Computed values

formula	symmetry	functional	result	experiment
CuZnTiP3O12	R3c	hybrid DFT (HSE06)	calculated minimum direct energy gap 2.46 eV	-
C16H15N3O2S	P-1	r2SCAN+rVV10	calculated minimum direct energy gap 4.01 eV	-
AlSr3Na3P4	P6_3mc	hybrid DFT (HSE06)	calculated minimum direct energy gap 1.79 eV; calculated band gap including spin-orbit coupling 1.79 eV	-
GaAgO2	I-42d	hybrid DFT (HSE06)	calculated minimum direct energy gap 1.75 eV; calculated band gap including spin-orbit coupling 1.56 eV	GaAgO2 (α, R-3m): band gap 2.4 eV; GaAgO2 (Pna21): band gap 2.19 eV (powder)
Ba2ScWO6	R-3m	GW (G0W0@HSE06)	calculated minimum direct energy gap 1.62 eV; QP renormalization factor Z_VBM 0.75; Z factor at the conduction band edge 0.78	-
CaAsP	Pm	hybrid DFT (HSE06)	calculated minimum direct energy gap 0.27 eV; calculated band gap including spin-orbit coupling 0.10 eV; calculated SOC-corrected minimum direct gap 0.27 eV	-
fcc Kr	Fm-3m	hybrid DFT (HSE06)	calculated minimum direct energy gap 8.69 eV; calculated band gap including spin-orbit coupling 8.44 eV; calculated SOC-corrected minimum direct gap 8.44 eV	band gap 11.61 eV (solid), band gap 11.6 eV (exciton series limit in absorption and reflection)
PtCuBa3O6	C2/c	hybrid DFT (HSE06)	calculated minimum direct energy gap 3.25 eV; calculated band gap including spin-orbit coupling 3.17 eV	-